Computed values

Sr2RuH6 (space group Fm-3m) by r2SCAN+rVV10 => crystal density 4.35 g/cm3, energy above the convex hull of competing phases -252 meV/atom, cohesive energy 3.44 eV per atom [experiment: density 4.25 g/cm³ (fluorite-type metal lattice)]
full-Heusler LiPd2Ge by r2SCAN, for the best-conducting or the mean polarisation (remark: above a zero of ε1 at 2.63 eV that is too damped to count) => lowest plasmon energy for the electric field along the most conductive direction or averaged over directions 14.69 eV
PbSnI4 (space group P21/m) by rev-vdW-DF2 => enthalpy of formation -0.5 eV per atom
Li2CuTaO4 (space group P2/c) by r2SCAN => enthalpy of formation -2.4 eV per atom
RuPdAl2 (space group Fm-3m) by r2SCAN => crystal density 8.02 g/cm3, cohesive energy 5.24 eV per atom, Fermi-level density of states 0.356 per eV per atom
Cs2CaGeCl6 (space group Fm-3m) by an optimally tuned hybrid with spin-orbit coupling => calculated bandgap energy 6.2 eV
tin dibromide (space group Pnma) by optB86b-vdW => net magnetization 0.0 μB per atom
CsInO2 (space group R-3m), carriers: electrons by full matrix elements in PBEsol, on HSE06's bands => full-matrix-element electron mobility 140 cm²/Vs
ScFe4Si2 (space group Pnnm) by r2SCAN => enthalpy of formation -0.4 eV per atom
AgAu2Sn3Sb3 (space group R3m) by r2SCAN => net magnetization 0.0 μB per atom
RhBO3 (space group R-3c), temperature: 300 by r2SCAN => largest principal value of the r2SCAN BTE lattice thermal conductivity tensor at 300 K 65.51 W/(m·K), directionally averaged lattice thermal conductivity κl at 300 K for a monoisotopic composition (Peierls–Boltzmann equation, r2SCAN) 63.32 W/(m·K), four-phonon contribution to the total scattering rate of heat-carrying phonons at 300 K (BTE, r2SCAN) 3 %, Λ50 at 300 K (phonon BTE, r2SCAN) 153.8 nm
LiBiSb2 (space group P4/nmm) by r2SCAN+rVV10 => net magnetization 0.0 μB per atom
Na2TaSbO6 (space group P21/c), element: Sb by r2SCAN, harmonic => one-dimensional root-mean-square displacement of antimony at 298 K from r2SCAN 0.049 Å
LaPt (space group Cmcm) by r2SCAN => spin polarization of the current (negative for minority spin) 0.0 %, ħω_p (minimum over directions) 4.36 eV, maximum plasma frequency over all directions 6.07 eV, ρλ product 11.3 10⁻¹⁶ Ω m², ρλ along the best axis 8.5 10⁻¹⁶ Ω m², highest ρλ among the transport axes 16.3 10⁻¹⁶ Ω m²
ScAlCO (space group R-3m) by r2SCAN+rVV10 with independent particles and HSE06's gap, at long wavelengths => static birefringence Δn (IPA) 0.105, zero-frequency IPA refractive index n(0) 2.63
Cd2PI (space group P-4m2) by r2SCAN+rVV10 => crystal density 5.07 g/cm3, cohesive energy 2.24 eV per atom
LuCrB4 (space group Cmmm) by r2SCAN => maximum local magnetic moment 1.55 Bohr magnetons, magnetic polarization J 0.00 T, unsigned degree of spin polarisation at EF 0.0 %, FM stabilisation energy against the most favourable competing order -203 meV per magnetic atom
KVO3·H2O (space group P1) by r2SCAN+rVV10 => volume per atom 12 Å³/atom
rubidium metaperiodate (space group I41/a) by r2SCAN => volume per atom 19 Å³/atom [experiment: volume 19.04 Å³/atom (diffraction)]
K2Mg3AgSb3 (space group P-62m) by r2SCAN => net magnetization 0.0 μB per atom
Hf2Te4O11Cl2 (space group P-1) by r2SCAN+rVV10 => low-frequency dielectric constant 16
Sb2S2ICl (space group Pmc21) by HSE06+D3 => volume per atom 26 Å³/atom
Al2TeSe4 (space group I4/m) by r2SCAN+rVV10 => crystal density 4.56 g/cm3, energy above the convex hull of competing phases -6 meV/atom, cohesive energy 3.69 eV per atom
ordered PtHg0.5Zn0.5 (space group P4/mmm) by PBE => volume per atom 16 Å³/atom
Na2CdSnTe4 (space group I-42m) by r2SCAN+rVV10 => net magnetization 0.0 μB per atom
zirconyl sulphate (space group P4/nmm) by r2SCAN => crystal density 3.75 g/cm3, energy above the convex hull of competing phases 43 meV/atom, cohesive energy 5.63 eV per atom
RbNaZnTe2 (space group Cccm) by HSE06 => calculated Eg^dir 2.74 eV
Cs2AuOH (space group P21/m) by HSE06 => calculated Eg^dir 3.25 eV
Ta2CrB2 (space group P4/mbm) by r2SCAN => crystal density 12.82 g/cm3, energy above the convex hull of competing phases -21 meV/atom, cohesive energy 7.08 eV per atom, Fermi-level density of states 0.27 per eV per atom
K8Li6Be6GeF30 (space group P3) by r2SCAN+rVV10 => volume per atom 14 Å³/atom
ThTiO4 (space group I41/amd) by PET-MAD, quasi-harmonic to first order (on a structure that the potential relaxed and DFT didn't) => orientationally averaged coefficient of linear thermal expansion α at 300 K from a machine-learned interatomic potential 0.8 ppm/°C, average coefficient of linear thermal expansion between 300 and 1000 K from a machine-learned interatomic potential 1.7 ppm/°C, Grüneisen γ (300 K, ML potential) 0.17, a-axis CTE at 300 K (MLIP) -0.7 ppm/°C, coefficient of thermal expansion in the b direction at 300 K calculated with a machine learning interatomic potential -0.7 ppm/°C, linear thermal expansion coefficient αc at 300 K calculated with a machine learning interatomic potential 3.9 ppm/°C
TiTa2Re (space group Fm-3m) by r2SCAN => enthalpy of formation -0.3 eV per atom